Computed values

crystal	symmetry	case	theory	remark	result	measured
SnSi4C5	R3m, rhombohedral	neutral Si vacancy (site 1 of 4), 40-site supercell, all Δμ = 0 relative to the elemental phases	PBEsol	-	formation energy 7.40 eV	-
Y2Sc4AlN7 (yttrium scandium aluminum nitride)	Imm2, orthorhombic	-	SCAN	doubtful: it includes the strain energy of another functional's geometry	heat of formation -1.92 eV per atom	-
Ta	Im-3m	-	PBEsol	-	V/N 17.7 Å³/atom	volume = 18.06 Å³/atom (diffraction)
NiCu5 intermetallic	C2/m, monoclinic	(100) slab, thickness t = 18.4 Å	r2SCAN	-	E_vac − E_F 4.86 eV	-
cadmium chloride	R-3m, rhombohedral	isolated sheet, 3 layers thick	LDA (VWN)	-	calculated band gap 3.33 eV	bulk CdCl2 (R-3m): band gap = 6.4 eV (single crystal, near-normal-incidence reflectance)
CsCl-type iron monoaluminide	-	Sn incorporated on the Al sublattice, 1-in-16 replacement	PBE	-	D(E) averaged from about 0.4 eV below to about 0.4 eV above E_F 1.067 states/eV per atom; spin polarization ratio near the Fermi energy -60.79 %; total magnetic moment per cell 10.06 Bohr magnetons; largest single-site spin moment (m_max) 0.875 Bohr magnetons	-
Ti2ZrNbSi8	Cm	-	PBE	doubtful: it includes the strain energy of another functional's geometry	heat of formation -0.53 eV per atom	-
Al6PAs2Sb3	Pm, monoclinic	-	LDA	-	calculated band gap 0.65 eV	-